When a neutral oxygen-site vacancy (site 4 of 4) in ordered Sn0.25Si0.75O2 (C2, #5) (24-atom cell) is calculated with GGA-PBEsol, the calculated largest energy gap near the Fermi level is 3.810 eV and the calculated energy gap between occupied and unoccupied states is 3.810 eV.
We ran GGA-PBEsol on a neutral gallium-site vacancy in chalcopyrite AgGaS2 (32-atom cell) and found that its calculated largest energy gap near the Fermi level is 0.946 eV and its calculated energy gap between occupied and unoccupied states is 0.000 eV. Experimentally, undoped AgGaS2 (I-42d) has a band gap of 2.62 eV (298 K).
We ran HSE06@PBE on Cd3SSe2 (P3m1) and found that its calculated largest energy gap near the Fermi level is 1.490 eV and its calculated energy gap between occupied and unoccupied states is 1.490 eV.
When Al substituting for Zn in ZnTe (F-43m) (12.5% Al) is calculated with PBE+D3(BJ), the calculated largest energy gap near the Fermi level is 1.000 eV and the calculated energy gap between occupied and unoccupied states is 0.000 eV. Measurements on undoped ZnTe (cubic, F-43m) find a band gap of 2.26 eV (300 K).
We ran PBE0 on a neutral S vacancy (next to 3 W) in MoWS4 (P-6m2) (under -1% of biaxial strain in the (0001) plane, 24-atom cell) and found that its calculated largest energy gap near the Fermi level is 1.923 eV and its calculated energy gap between occupied and unoccupied states is 1.923 eV. In experiments on undoped MoWS4 (alloy, P63/mmc), the band gap is 1.4 eV (photoluminescence at ambient conditions).
When C (Fd-3m) is calculated with mBJ, the calculated largest energy gap near the Fermi level is 4.944 eV and the calculated energy gap between occupied and unoccupied states is 4.944 eV. Measurements on it find a band gap of 5.33 eV (diamond).
We ran r²SCAN on neutral interstitial hydrogen in NaCo5O3F5 (Cm, #8) (28-atom cell) (remark: not the ground state) and found that its calculated largest energy gap near the Fermi level is 0.487 eV and its calculated energy gap between occupied and unoccupied states is 0.000 eV.
When a neutral W vacancy in WO3 (P4/nmm) (32-atom cell) is calculated with r²SCAN (remark: doubtful), the calculated largest energy gap near the Fermi level is 0.777 eV. Experimentally, undoped WO3 (monoclinic) has a band gap of 2.6 eV (approximate value).